Simulation summary

When Vac_Cu (q = 0) in Al₄CuIr₂ (space group R-3m) (49 atoms per supercell, pure elements as reference) is calculated with HSE06 (remark: doubtful: it includes the strain energy of another functional's geometry), the energy of formation is 0.87 eV.
We ran LDA on InKSbH (space group R3m) (remark: doubtful: it includes the strain energy of another functional's geometry) and found that its formation energy is -0.30 eV per atom.
We ran MACE-MPA-0 (machine-learned potential) on germanium ditelluride (space group I-42d) (remark: doubtful: it relaxed to a cell whose proportions differ from the given one's by over 8%) and found that its modulus of rigidity (Hill average) is 5.58 GPa, its Hill Young's modulus E_H is 14.90 GPa, its C11 is 20.94 GPa, its C12 is 8.22 GPa, its C13 is 15.45 GPa and its C33 is 21.16 GPa.
We ran PBEsol on Hf_Nb in Mo₅Nb₂Ta (space group I4/mmm) (site fraction 1/8) and found that its substitutional energy is 0.23 eV.
When La substituting for Ta in TaCo2Al (space group Fm-3m) (1 in 8) is calculated with r2SCAN, the substitutional energy is 3.01 eV.
We ran rev-vdW-DF2 on the AlZnPtRu(110) surface (space group F-43m) (17.0 Å thick layer) (remark: doubtful: it includes the strain energy of another functional's geometry) and found that its surface energy is 2.14 J/m2.
We ran OFR2 on a neutral Sr vacancy in Sr2Cu4SnGe3 (space group P-4m2) (30-atom cell) and found that its density of electronic states g(E) within roughly 0.4 eV on either side of the Fermi level is 0.449 states/eV per atom.
We ran GW (G0W0 from r²SCAN) on Vac_Ga (q = 0) in GaCsS₃ (space group P2₁/c) (supercell of 40 atoms) and found that its computed widest band gap in the vicinity of the Fermi level is 2.272 eV and its computed energy gap between occupied and unoccupied states is 1.629 eV. As measured, undoped GaCsS3 (P21/c) has a band gap of 2.78 eV (powder, optical absorption edge).